{"compound": "ilmenite-type magnesium metasilicate", "system": "point defect Ir_Mg, on 1 of 14 sublattice sites", "method": "GGA-PBEsol", "substitution energy [eV]": 8.48}
{"compound": "AlGaNAs", "space_group": "P222₁", "system": "point defect V_As×, 32 atoms per supercell", "method": "HSE", "density of electronic states g(E) within roughly 0.4 eV on either side of the Fermi level [states/eV per atom]": 0.119}
{"compound": "SnNi₆Se₂", "space_group": "Cm", "system": "point defect In_Sn, on 1 of 4 sublattice sites", "method": "HSE", "density of electronic states g(E) within roughly 0.4 eV on either side of the Fermi level [states/eV per atom]": 0.390}
{"compound": "TbBa₂SbO₆", "space_group": "Fm-3m", "system": "(110) face, 6.0 Å thin film", "method": "GGA-PBEsol", "WF [eV]": 3.32}
{"compound": "Ca4H3F5", "space_group": "Pm", "method": "HSE", "average distance from F to its 3 nearest neighbors [angstrom]": 2.377, "average distance from H to its 3 nearest neighbors [angstrom]": 2.316}
{"compound": "Al₂GaHf", "space_group": "I4/mmm", "system": "point defect Zn_Al, on 1 of 18 sublattice sites", "method": "r²SCAN", "density of electronic states g(E) within roughly 0.4 eV on either side of the Fermi level [states/eV per atom]": 0.305}
{"compound": "Ca4PdAg", "space_group": "P4/mcc", "method": "GGA-PBEsol", "remark": "without LO-TO splitting", "maximum zone-center phonon frequency (no LO-TO splitting) [cm-1]": 207}
{"compound": "tetragonal potassium tetrahydridoborate", "system": "(100) face, 7.0 Å thin film", "method": "r²SCAN", "EA [eV]": 0.72}
{"compound": "Mo₂SSeTe₂", "space_group": "Cm", "system": "2D sheet, N = 4 layers", "method": "LDA", "remark": "doubtful", "ionization energy [eV]": 5.31}
{"compound": "perovskite calcium ferrate(IV)", "space_group": "Pnma", "measured": "a = 5.35, b = 7.54, c = 5.33 Å (300 K, powder diffraction, on the paper's own axes)", "method": "r²SCAN", "lattice constant a [angstrom]": 5.320, "length of lattice vector b [angstrom]": 7.479, "c-axis lattice parameter [angstrom]": 5.286}
{"compound": "BiAgSr₂", "space_group": "Fm-3m", "system": "(110) face, 14.0 Å thin film", "method": "HSE12s", "theoretical band-gap energy [eV]": 0.00}
{"compound": "Hg₂CdS₃", "space_group": "I-4m2", "system": "(100) face, 6.2 Å thin film", "method": "HSE", "nearest-neighbor distance averaged over all atoms [angstrom]": 2.492, "geometric slab thickness excluding atomic radii [angstrom]": 4.469, "shortest interatomic contact [angstrom]": 2.460}
{"compound": "SnLa₃Sb₂", "space_group": "Immm", "system": "(100) face, 9.0 Å thin film", "method": "HSE", "remark": "doubtful", "EA [eV]": 3.55}
{"compound": "Cu₄Ag₃", "space_group": "R-3m", "system": "point defect Mg_Ag (next to 12 Ag), Mg doping level: 16.7%", "method": "r²SCAN", "density of electronic states g(E) within roughly 0.4 eV on either side of the Fermi level [states/eV per atom]": 0.278}
{"compound": "Al₂Ga₃N₃As₂", "space_group": "R3m", "system": "point defect Sn_As (next to 4 Ga), Sn doping level: 25%", "method": "rev-vdW-DF2", "density of electronic states g(E) within roughly 0.4 eV on either side of the Fermi level [states/eV per atom]": 0.184}
{"compound": "orthorhombic CsPbCl3", "space_group": "Pnma", "system": "neutral Cl vacancy (site 2 of 2), 40-atom cell, from the pure elements", "method": "r²SCAN+rVV10", "remark": "doubtful", "ΔE_f [eV]": 3.69}
{"compound": "Al₅S₈", "space_group": "F-43m", "system": "(001) face, 9.8 Å thin film", "method": "HSE", "remark": "doubtful: it includes the strain energy of another functional's geometry", "E_surf [J m-2]": 0.08}
{"compound": "Zn₅Au₂Ca", "space_group": "Immm", "method": "vdW-DF3-opt2", "theoretical band-gap energy [eV]": 0.00}
{"compound": "InAl3B4As8", "space_group": "Cm", "system": "neutral Al-on-As antisite (site 1 of 8), 48-atom cell", "method": "LDA", "density of electronic states g(E) within roughly 0.4 eV on either side of the Fermi level [states/eV per atom]": 0.093}
{"compound": "chalcopyrite-type zinc germanium diphosphide", "system": "point defect W_Ge, on 1 of 10 sublattice sites", "method": "DD-RSH-CAM", "theoretical highest occupied to lowest unoccupied eigenvalue gap [eV]": 0.855}
{"compound": "MgLa2Pt3Sn4", "space_group": "P-4m2", "system": "neutral Pt vacancy (4-fold site), 30-atom cell, from the pure elements", "method": "BEEF-vdW", "remark": "doubtful: it includes the strain energy of another functional's geometry", "ΔE_f [eV]": 2.17}
{"compound": "IrRuMnGe", "space_group": "F-43m", "method": "GGA-PBEsol", "min. optical phonon freq. at Γ (imag. as negative) [cm-1]": 162.8}
{"compound": "Zn₂RhIr₂Y₃Mg", "space_group": "Amm2", "system": "point defect Rh_Y× (site 1 of 2), 36-atom supercell, elemental reference states", "method": "PET-MAD-S 1.6 (machine-learned potential)", "ΔE_f [eV]": 2.90}
{"compound": "Al₂B₂P₃As", "space_group": "P3m1", "system": "(11-20) face, 7.0 Å thin film", "method": "HSE", "ionization energy [eV]": 5.78}
{"compound": "HfRhNi2", "space_group": "P4/mmm", "system": "Cu substituting for Rh, 1 in 8", "method": "PBEsol+DMFT", "remark": "doubtful: differences from other cells or methods may come from unequal k-meshes, smearings or other settings", "largest paramagnetic-state d-shell local moment at long times [μ_B]": 0.123, "max. instantaneous d moment [μ_B]": 1.022}
{"compound": "InTlF₃", "space_group": "C2/m", "system": "(110) face, 16.7 Å thin film", "method": "r²SCAN", "EA [eV]": 3.24}
{"compound": "LaCoNiAs2", "space_group": "Cmme", "system": "Si substituting for As (4-fold site), 1 in 12", "method": "LDA", "remark": "doubtful: it includes the strain energy of another functional's geometry", "substitution energy [eV]": 0.15}
{"compound": "In₂Ti₂N", "space_group": "R-3m", "system": "(10-11) face, 10.8 Å thin film", "method": "LDA", "theoretical band-gap energy [eV]": 0.00}
{"compound": "SnIr₂Sr₂", "space_group": "C2/c", "system": "(100) face, 9.9 Å thin film", "method": "r²SCAN", "nearest-neighbor distance averaged over all atoms [angstrom]": 2.749, "geometric slab thickness excluding atomic radii [angstrom]": 8.426, "shortest interatomic contact [angstrom]": 2.476}
{"compound": "Ni₂TaTe₃", "system": "point defect Mn_Ni (9-fold site) in a sheet, on 1 of 12 sublattice sites", "method": "SevenNet-l3i5 (machine-learned potential)", "substitution energy [eV]": 0.47}
{"compound": "CsICl₆", "space_group": "R-3m", "method": "GGA-PBEsol", "bulk modulus [GPa]": 8}
{"compound": "Y₄CNO₂", "space_group": "I4/mmm", "system": "point defect V_Y× (next to 1 C, 1 N and 4 O), 32 atoms per supercell", "method": "MS0", "density of electronic states g(E) within roughly 0.4 eV on either side of the Fermi level [states/eV per atom]": 0.107}